With Stillinger-Weber (force field), we obtain for Cd6S5Te [R3] (+1% uniaxial strain along [1-100]) a volume of 26.4 A^3/atom.
With PET-OMat-S (machine-learned potential), we obtain for Zn2HgCdTe4 [Cm] (-0.5% biaxial strain in the (001) plane) a volume of 32.9 A^3/atom.
With HSE, we obtain for CoCaF5 [C2/m] (-1% biaxial strain in the (001) plane) a volume of 14.4 A^3/atom.
Calculations on Ga2Al5P6As [R3m] (at 3 GPa) with r²SCAN yield a volume of 20.1 A^3/atom.
With PET-MAD-S 1.6 (machine-learned potential), we obtain for GaIn5As4Sb2 [Pmm2] a volume of 29.5 A^3/atom.
With r2SCAN+rVV10, we obtain for Sn2Ag2Ca3As4 [P-3m1] (+1% biaxial strain in the (0001) plane) a volume of 25.6 A^3/atom.
Calculations on NiTi4 [I4/m] with SevenNet-0 (machine-learned potential) yield a volume of 15.4 A^3/atom.
With GGA-PBEsol, we obtain for hexagonal close-packed Ti (+0.5% biaxial strain in the (11-20) plane) a volume of 16.7 A^3/atom. When unstrained Ti (P63/mmc) is measured, the volume is 17.66 Å³/atom (diffraction).
Calculations on NaGaTe2 [P-4m2] with GGA-PBEsol yield a volume of 33.8 A^3/atom.
With N12, we obtain for tetragonal SnSrO3 (-1.5% biaxial strain in the (001) plane) a volume of 12.9 A^3/atom. Experiment gives unstrained SnSrO3 (Pnma) a volume of 13.13 Å³/atom (diffraction).
With r²SCAN, we obtain for InCuBe2Te4 [I-42m] a volume of 26.4 A^3/atom.
Calculations on Ru2LaSi [Cmcm] (at 4 GPa) with r²SCAN yield a volume of 18.5 A^3/atom.
With GGA-PBEsol, we obtain for PtMn3 [P-4m2] (+1.5% biaxial strain in the (100) plane) a volume of 12.8 A^3/atom. Experiment gives unstrained PtMn3 (Pm-3m) a volume of 14.08 Å³/atom (diffraction).
Calculations on AlFeRuRe [F-43m] with MACE-MPA-0 (machine-learned potential) yield a volume of 13.6 A^3/atom.
With PBEsol+D3(BJ)-ATM, we obtain for Pd4Mo [I4/mmm] a volume of 14.3 A^3/atom.
With GGA-PBEsol, we obtain for Ni5Co4Mo3 [P4/mmm] (-2.25% uniaxial strain along [110]) a volume of 11.2 A^3/atom.